DFT results

ZrHg3 (Pm-3m) | PET-OMAD-S (machine-learned potential) (remark: without LO-TO splitting) | highest-frequency Γ mode without LO–TO splitting 140 cm-1
1T-palladium ditelluride | DFT (PBE) | mean density of states in a window of roughly ±0.2 eV centred on E_F 0.491 states/eV per atom | ⟨v_F⟩ 6.340 10⁵ m/s
hexagonal trilithium antimonide | DFT (PBEsol) | ΔH_f -0.6 eV per atom
NiAs-type titanium monoarsenide | DFT (PBEsol) | mean density of states in a window of roughly ±0.2 eV centred on E_F 0.802 states/eV per atom | ⟨v_F⟩ 2.996 10⁵ m/s | VRH shear modulus G 69.74 GPa | modulus of elasticity (Hill average) 176.9 GPa | C11 178.6 GPa | C12 72.03 GPa
tetragonal rutile tin(IV) oxide, starting from orthorhombic Pnnm | MS2 | energy difference ΔE vs. the rutile-type polymorph 0.000 meV atom⁻¹
ZnTe (F-43m), -1.5% biaxial strain in the (001) plane | GW (G0W0@PBE) | calculated E_g (direct) 2.304 eV; vs expt.: unstrained ZnTe (F-43m): band gap = 2.3 eV (300 K)
D022 vanadium trialuminide, +1% isotropic strain within the (001) plane | r2SCAN meta-GGA | ⟨v_F⟩ 2.221 10⁵ m/s | strain energy E_s 2.889 meV atom⁻¹ | mean in-plane stress (negative in compression) 3.123 GPa
CsCl-type TiRu | r2SCAN meta-GGA | mean density of states in a window of roughly ±0.4 eV centred on E_F 0.251 states/eV per atom
Ta3Sb (Pm-3n) | DFT (PBEsol) | mean density of states in a window of roughly ±0.4 eV centred on E_F 0.508 states/eV per atom | VRH shear modulus G 91.79 GPa | modulus of elasticity (Hill average) 239.4 GPa | C11 384.4 GPa | C12 113.5 GPa | C44 70.41 GPa
zinc-blende AlAs (F-43m), at 2 GPa | r2SCAN meta-GGA | m_e* 0.31 m0; vs expt.: AlAs (zincblende, F-43m) at ambient pressure: electron mass = 0.35 m_e (X minimum)
TiCoBi (F-43m) | DFT-LDA (remark: without LO-TO splitting) | highest-frequency Γ mode without LO–TO splitting 243 cm-1
B2 cobalt monoaluminide (Pm-3m), -1.5% equibiaxial strain in (001), other strain components zero | rVV10 | mean density of states in a window of roughly ±0.2 eV centred on E_F 0.416 states/eV per atom | ⟨v_F⟩ 2.876 10⁵ m/s | unscreened plasma energy averaged over polarisation directions 4.010 eV | free-carrier plasma energy in the ab plane 3.953 eV | Drude plasma frequency for light polarized along c 4.123 eV | orientationally averaged ρλ figure of merit 16.92 10⁻¹⁶ Ω m²
ordered Al0.75Ga0.25P (P-43m) | GFN1-xTB (tight binding) | mean atomic volume 22 Å3/atom
Ge2SiC (P-4m2), -1% uniaxial strain along [001] | r2SCAN meta-GGA | mean atomic volume 16 Å3/atom
HfMoC (R3m) | PET-OMAD-S (machine-learned potential) | mean atomic volume 14 Å3/atom
tetragonal lead titanium oxide | SevenNet-l3i5+D3(BJ) (machine-learned potential) | mean atomic volume 13 Å3/atom; vs expt.: volume = 12.68 Å³/atom (298 K, diffraction)
B2 YCu | r2SCAN meta-GGA | mean atomic volume 21 Å3/atom
BeZnS2 (P-4m2), -1.2% uniaxial deformation along [001] | DFT (PBEsol) | ⟨ε_⊥⟩ 0.432 %
Sr4TeO3 (Pm-3m) | DFT (PBEsol) | VRH shear modulus G 38.89 GPa | modulus of elasticity (Hill average) 95.20 GPa | maximum phonon frequency at Γ (simulation cell) 287.1 cm-1 | Poisson's ratio (Hill) 0.224 | isotropic aggregate V_P 4.822 km/s | v_t (polycrystal) 2.876 km/s
w-boron nitride (P6_3mc), [11-20]–[0001] shear strain: +1.5% | GW (G0W0@PBEsol) | calculated E_g (direct) 10.24 eV; vs expt.: BN (hexagonal (layered), P63/mmc): smallest direct gap = 6.42 eV (film, 300 K, photocurrent excitation spectroscopy)
ruthenium monoaluminide (R-3m) | PET-OMAD-S (machine-learned potential) | VRH shear modulus G 98.94 GPa | modulus of elasticity (Hill average) 255.6 GPa | C11 299.7 GPa | C12 157.2 GPa | C44 123.2 GPa | Poisson's ratio (Hill) 0.292; vs expt.: RuAl (Pm-3m): shear modulus = 106 GPa (polycrystal, experimental column of Table 8), Young's modulus = 267 GPa, Poisson's ratio = 0.28 (polycrystal, experimental column of Table 8)
Si2GeSn (Pmm2), +2.25% biaxial strain in the (001) plane, other dimensions held | PBE0 (remark: doubtful: the step to a band edge, which was taken from another method's bands, may not hold here) | calculated E_g (direct) 1.519 eV
ordered Mg0.5Cd0.5Se (P-4m2) | DFT-LDA | C33 63.05 GPa | C44 21.30 GPa | Poisson's ratio (Hill) 0.373 | isotropic aggregate V_P 4.027 km/s | v_t (polycrystal) 1.812 km/s | Debye temperature (elastic) 203.6 K
RuO2 (P42/mnm), -1.5% biaxial strain in the (001) plane | DFT (PBEsol) | phonon-limited in-plane resistivity ρ_ab at 300 K 32.96 micro-ohm cm | c-axis electron-phonon resistivity at 300 K 36.42 micro-ohm cm | electron-phonon coupling constant λ 0.682 | electronic mean free path ℓ at 300 K 4.722 nm; vs expt.: unstrained RuO2 (P42/mnm): resistivity = 28 μΩ cm (295 K), resistivity = 36 μΩ cm (along c, 295 K, AC four-probe)
NaLi2P (Fm-3m) | DFT-LDA (remark: without LO-TO splitting) | highest-frequency Γ mode without LO–TO splitting 360 cm-1
TiSiC2 (R3m) | DFT (PBEsol) (remark: doubtful) | m_e* 0.78 m0
HgBeS2 (R3m) | DFT (PBEsol) | density 5.896 g/cc | ⟨d_NN⟩ 2.193 Å | lattice parameter along the a axis 3.732 Å | c-axis length 19.18 Å | average nearest-neighbor distance at the 4-coordinate Be site 2.188 Å
ZrScN2 (P4/mmm) | DFT (PBEsol) | density 5.941 g/cc | ⟨d_NN⟩ 2.252 Å | average distance d_avg from Zr to the 6 nearest atoms 2.255 Å | average distance d_avg from Sc to the 6 nearest atoms 2.255 Å
cubic tripotassium bismuthide | DFT (PBEsol) | lowest Γ-point phonon frequency excluding acoustic modes (imaginary reported as negative) 54.00 cm-1
Pt2Cu (P-3m1) | rVV10 | mean atomic volume 15 Å3/atom
Rb2AgBiCl6 (Fm-3m) | r2SCAN meta-GGA | density 3.765 g/cc | ⟨d_NN⟩ 2.897 Å | lattice parameter along the a axis 10.73 Å | average nearest-neighbor distance at the 12-coordinate Rb site 3.794 Å
fluorite-type CoSi2 (Fm-3m), +0.75% uniaxial strain along [001] | PBE+rVV10L | lowest Γ-point phonon frequency excluding acoustic modes (imaginary reported as negative) 321.9 cm-1